CsCl-type cobalt monoaluminide
functional: r2SCAN meta-GGA
DOS within ~0.2 eV of E_F: 0.358 states/eV per atom
mean Fermi speed: 3.265 10⁵ m/s
free-carrier plasma energy averaged over all directions: 3.817 eV
orientation-averaged ρλ product: 19.34 10⁻¹⁶ Ω m²

wurtzite aluminium nitride
functional: HSE06@PBE
computed band-gap energy: 5.54 eV
observed: band gap = 6.28 eV (wurtzite, 300 K)

cubic TiNbMoAl (F-43m, no. 216), at the lattice parameters of TiNbMoRu
functional: DFT-LDA
remark: doubtful
DOS within ~0.2 eV of E_F: 0.361 states/eV per atom

trigonal BaMg2P2 (P-3m1, no. 164)
functional: DFT (PBEsol)
volume per atom: 24.6 Å³/atom

rutile magnesium difluoride (P4_2/mnm, no. 136), +1% strain applied along the [001] axis
functional: DFT (PBEsol)
average transverse strain: -0.281 %

rhombohedral silver(I) nitrate (AgNO3) (R-3c, no. 167)
functional: DFT (PBEsol)
remark: doubtful
average electron effective mass: 2.08 m_e

hexagonal lanthanum scandium oxide (LaScO3) (P-6m2, no. 187)
functional: rev-vdW-DF2
harmonic mean of the directional hole effective masses: 1.554 m_e

zinc-blende boron nitride
functional: DFT (PBEsol)
harmonic mean of the directional hole effective masses: 0.520 m_e
Hill shear modulus: 390.0 GPa
Young's modulus E in the Hill approximation: 875.1 GPa
stiffness matrix element C11: 792.3 GPa
stiffness matrix element C12: 182.4 GPa
observed: shear modulus = 409 GPa (cubic, isotropic average), Young's modulus = 850 GPa (cubic, polycrystal, bulk, 100 nm indent depth, nanoindentation), C11 = 820 GPa (cubic, 298 K), C12 = 190 GPa